DFT results

- strontium orthostannate in Cmce, Bi replacing Sn (Bi_Sn), substituted fraction x = 1/4: B1WC calculated largest energy gap near the Fermi level 1.996 eV, calculated occupied-unoccupied gap 1.018 eV, total spin moment per cell 1 μ_B, highest spin moment of any atom 0.188 μ_B [observed: undoped Sr2SnO4 (Cmce): optical gap 4.6 eV (roughly, at an unstated temperature, by optical absorption)]
- Mn2TiSb in Fm-3m, (110) surface, 6.4 Å thin film: PBEsol+DMFT largest persistent d-electron local moment in the paramagnet 2.265 μ_B, largest instantaneous d-electron local moment 2.819 μ_B
- In3B2P2As3 in Imm2: r²SCAN density 5.200 g/cm^3, average nearest-neighbor distance 2.345 Å, mean B–neighbor distance (4 nearest neighbors) 2.194 Å
- GaAl3BaO7 in P63: MACE-MPA-0 (machine-learned potential) modulus of rigidity (Hill average) 74.59 GPa, polycrystalline Young's modulus (Hill) 191.0 GPa, max. Γ phonon freq. (computed cell) 842.6 cm^-1, energy relative to the composition-weighted average of BaGa4O7 and BaAl4O7 in their P63/m forms 13.88 meV/atom, Poisson's ratio (Voigt–Reuss–Hill average) 0.280, longitudinal sound velocity vl (polycrystalline) 7.378 km s⁻¹
- zinc metagermanate in Pnma, In replacing Ge (In_Ge), substituted fraction x = 1/8: mBEEF (remark: doubtful: it includes the strain energy of another functional's geometry) ΔE_sub 2.37 eV
- CdRaSbF in P4/nmm, neutral F monovacancy (V_F), 32 atoms/cell: PBEsol (remark: doubtful) total spin moment per cell 0.250 μ_B, highest spin moment of any atom 0.012 μ_B
- Ta3TiC4 in R-3m, (11-20) surface, 6.2 Å film: optPBE-vdW density of electronic states g(E) within roughly 0.2 eV on either side of the Fermi level 0.463 states/eV per atom
- HgCu2SiS3Te in Cm, Sb replacing Si (Sb_Si), substituted fraction x = 1/4: PBEsol ΔE_sub 1.68 eV
- PtCoFe in P-6m2, (11-20) surface, 6.1 Å thin film: r²SCAN density of electronic states g(E) within roughly 0.2 eV on either side of the Fermi level 0.726 states/eV per atom, spin polarization P close to the Fermi level -64.17 %, highest spin moment of any atom 3.163 μ_B
- NiIr3Si2 in P-4m2, neutral Ir monovacancy (V_Ir) (site 3 of 3), pure-element reservoirs, 24-atom supercell: MACE-MPA-0 (machine-learned potential) formation enthalpy 1.76 eV
- Pd2Ca6Ge in P-62m, (10-10) surface, 20.1 Å thin film: PBEsol density of electronic states g(E) within roughly 0.2 eV on either side of the Fermi level 0.762 states/eV per atom
- Al2In2Ti3Hf in I4mm: r²SCAN incompressibility 112 GPa
- BiNa2Rb in Fm-3m, (110) surface, 14.1 Å thin film: HSE06 surface energy γ 0.31 J m⁻²
- LaIrIn2 in Cmcm, (001) surface, 4.1 Å film: r²SCAN density of electronic states g(E) within roughly 0.2 eV on either side of the Fermi level 1.310 states/eV per atom
- VAg2AsO6 in P-1, Ge replacing As (Ge_As), substituted fraction x = 1/4: r2SCAN+D3(BJ)-ATM (remark: doubtful: it includes the strain energy of another functional's geometry) ΔE_sub 0.08 eV
- Bi3Zr4 in I-43d, Cd replacing Bi (Cd_Bi), substituted fraction x = 1/12: PBEsol ΔE_sub 0.87 eV
- SnGe4C2Si in I-4: PBEsol hole conductivity effective mass (directional harmonic mean) 0.208 mₑ, 50th-percentile optical transition energy 3.308 eV, energy relative to the composition-weighted average of SnGe6Si and SnC6Si in their I-4 forms 192.2 meV/atom
- HfSnPtS6 in P312: r2SCAN+rVV10+SOC ΔHf -0.93 eV atom⁻¹
- La2Au3GaAl4 in C222: r2SCAN+SOC density of electronic states g(E) within roughly 0.4 eV on either side of the Fermi level 0.416 states/eV per atom
- HfZrS2Se2 in C2/m: r2SCAN+D3(BJ) mean atomic volume 24.1 Å^3/atom
- ThIrSi3 in I4mm, Ga substituting for Si (5-fold site), under -2% of biaxial strain in the (001) plane (on the ordered crystal's own axes), 3.7% Ga: r²SCAN density of electronic states g(E) within roughly 0.4 eV on either side of the Fermi level 0.345 states/eV per atom
- Cu4Pd5 in I4/mmm, (110) surface, 11.4 Å thin film: HSE06 WF 4.92 eV
- YRuPdSi2 in I-4m2, neutral Y-on-Ru antisite, 25-atom cell, from the pure elements: PET-MAD-S 1.6 (machine-learned potential) formation enthalpy 2.04 eV
- Zn3CdS2Se2 in Cm, (010) surface, 7.9 Å thin film: r²SCAN ionisation energy 6.14 eV